First-principles data

Crystal, Space group, Case, Functional, Remark, Volume [Å³/atom], experiment
TiV₄W, "F4̄3m, No. 216", -, DFT-r2SCAN, -, 14.3, -
Mg2SnO4, C2/m, -, rigid-ion Morse (force field), -, 11.6, -
MnCo₂Al₃, "P4/mmm, No. 123", -, DFT-PBEsol, -, 11.7, -
defect chalcopyrite CdAl₂S₄, "I4̄, No. 82", -, DFT-r2SCAN, -, 22.7, volume 22.82 Å³/atom (diffraction)
Hf₃Zr₃RuBi₂, "P6̄2m, No. 189", -, DFT-PBEsol, -, 21.6, -
Mn₂RhSe₄, "C2/m, No. 12", parallel spin alignment, vdW-DF-cx, -, 17.5, -
C4H9N7, P21/m, at 4 GPa, MACE-MPA-0+D3(BJ) (machine-learned potential), doubtful: it relaxed to a cell whose proportions differ from the given one's by over 8%, 8.5, "C4H9N7 (P21/m) at ambient pressure: volume 9.42 Å³/atom (273 K, diffraction)"
COTe, "R3m, No. 160", -, PET-OMat-S+D3(BJ) (machine-learned potential), -, 26.3, -
CsNa₂P, "R3m, No. 160", -, DFT-r2SCAN, -, 34.9, -
CdGa2AsPO7, R3, -, SevenNet-0+D3(BJ) (machine-learned potential), -, 14.7, -
Ni₂Te, "P6₃/mmc, No. 194", -, SevenNet-l3i5 (machine-learned potential), -, 15.9, -
demicheleite-(Br) (BiSBr), -, +3.6% (010) biaxial strain, r2SCAN+D3(BJ), -, 29.1, unstrained BiSBr (Pnma): volume 26.00 Å³/atom (diffraction)
Ga₂SeS, "R3m, No. 160", -1% (0001) biaxial strain, r2SCAN+D3(BJ), -, 22.6, -
orthorhombic CaZrO3, Pnma, +0.8% uniaxial strain along [010], DFT-r2SCAN, -, 13.0, unstrained CaZrO3 (Pnma): volume 12.87 Å³/atom (diffraction)
LiHg2TlS4, I-42m, -, DFT-HSE06, -, 24.9, -
Hf₄Mn, "I4/m, No. 87", -, DFT-r2SCAN, -, 19.7, -